DFT results

Formula; Space group; Case; Functional; Remark; Result; experiment
C₁₄H₁₄Cl₂N₂OZn; P1̄, No. 2; -; r2SCAN+D3(BJ); -; "a 7.638 Å; lattice parameter b 9.051 Å; cell parameter along the c axis 10.47 Å; D_calc 1.678 g/cc; average nearest-neighbor distance ⟨dNN⟩ 1.233 Å; minimum first-shell distance around O 1.329 Å"; a = 7.981, b = 16.462, c = 19.508 Å (single crystal, 293 K, single-crystal X-ray diffraction, on the paper's own axes)
ordered Ba₀.₅Sr₀.₅Bi₂O₄; Cm, No. 8; -; LDA; -; CBM effective mass 0.45 m₀; -
Hf3Rh2PdAl3; P-62m; -; GGA-PBEsol; -; ΔEf -0.84 eV/atom; -
Cu₂ZnHfS₄; Pmn2₁, No. 31; -; BLYP; -; calculated band gap 1.55 eV; -
Pb₇Se₆Te; C2/m, No. 12; -; LDA; doubtful: the gap is so narrow that the bands may be inverted; reciprocal of the direction-averaged inverse hole effective mass 0.111 m₀; -
Co₅Pd; P4/mmm, No. 123; +3% biaxial strain in the (110) plane; GGA-PBEsol; -; net magnetization 1.43 μB per atom; -
C3Si; Pmma; +3% biaxial strain in the (001) plane; HSE; -; "longest C–neighbour distance in the first coordination sphere 1.838 Å; out-of-plane strain normal to (001) -1.285 %"; -
HfZrSbP; P-6m2; on the lattice of HfZrAsP; WC; -; DOS near EF (about ±0.2 eV) 0.215 states/eV per atom; -
YbRuIn₂; Cmcm, No. 63; -; MACE-MPA-0 (machine-learned potential); -; ΔEf -0.30 eV/atom; -
PuIn₂; Cmmm, No. 65; +0.75% biaxial strain in the (100) plane; TASK; not the ground state; "DOS near EF (about ±0.4 eV) 1.425 states/eV per atom; largest local magnetic moment (spin contribution) 5.618 Bohr magnetons"; -
CdZn₂S₃; P3m1, No. 156; -; GGA-PBEsol; -; volume 21.0 Å³/atom; -
rubidium dibromoiodide; R3̄m, No. 166; -; r²SCAN; -; CBM effective mass 0.90 m₀; -
Au₄Cu₃; Immm, No. 71; -; GGA-PBEsol; -; bulk elastic modulus 171 GPa; -
Al₂SnTe; I4̄2d, No. 122; -; r²SCAN; -; "elastic tensor component C13 33.79 GPa; elastic tensor component C33 72.73 GPa; elastic tensor component C44 33.13 GPa; Poisson's ratio from the Hill-averaged bulk and shear moduli 0.262; vL (polycrystal) 4.465 km s⁻¹; transverse acoustic velocity vT in polycrystalline form 2.535 km s⁻¹"; -
C₂₂H₁₂Te₄; P1̄, No. 2; -; PBEsol+D3(BJ); doubtful: it includes the strain energy of another functional's geometry; ΔEf 0.21 eV/atom; -
Ti₅Co; Cmmm, No. 65; -; r²SCAN; -; volume 15.6 Å³/atom; -